We ran PBE on In3Ga3AsSb5 in Cm and found that its volume is 32.1 Å³ per atom.
When hexagonal NiSe in P63/mmc is calculated with PBEsol, the volume is 14.7 Å³ per atom. In experiments on it, the volume is 15.51 Å³/atom (diffraction).
When Na4Ag4SeSTe2 in I4mm is calculated with PBEsol, the volume is 22.5 Å³ per atom.
We ran PBE on Sc2AlInN4 in Pmm2 and found that its volume is 11.3 Å³ per atom.
We ran PBEsol on TiSiO4 in Cmmm and found that its volume is 9.2 Å³ per atom.
When anatase-type IrO2 is calculated with r2SCAN, the volume is 12.1 Å³ per atom. When IrO2 (P42/mnm) is measured, the volume is 10.68 Å³/atom (diffraction).
We ran PBEsol on ZnCdSe2O6 in P21/c and found that its volume is 12.3 Å³ per atom.
When GaAlP2 in R3m is calculated with PET-OMat-S+D3(BJ) (machine-learned potential), the volume is 20.2 Å³ per atom.